DFT results

Compound	Symmetry	System	Method	Remark	Result	lab value
AlBiO3	R32	-	LDA	doubtful: it includes the strain energy of another functional's geometry	enthalpy of formation -2.05 eV atom⁻¹	-
rutile-type WO2	-	-	PBEsol	-	volume per atom 11.0 Å³/atom	WO2 (P21/c): volume = 11.09 Å³/atom (diffraction)
Sb2Te3	-	freestanding sheet	HSE06@PBE	doubtful: the step to a band edge, which was taken from another method's bands, may not hold here	ionisation energy 4.97 eV	-
MnTe2	P63/mmc	-	LDA	-	magnetic moment 0.40 μB per atom	-
GaIn2PAs2	Imm2	+0.5% biaxial strain in the (100) plane	PBE	-	lowest optical phonon frequency at Γ (imaginary shown as negative) 50.76 cm-1	-
SnSiO4	C2221	-	MACE-MPA-0+D3(BJ) (machine-learned potential)	-	volume per atom 16.0 Å³/atom	-
ilmenite-type NiMnO3	-	+4.5% uniaxial strain along [1-100]	PBE	not the ground state	volume per atom 9.9 Å³/atom	-
Mg2YbSb2	P-3m1	-0.75% biaxial strain in the (0001) plane	HSE06	4f levels left out	calculated minimum direct energy gap 2.198 eV	-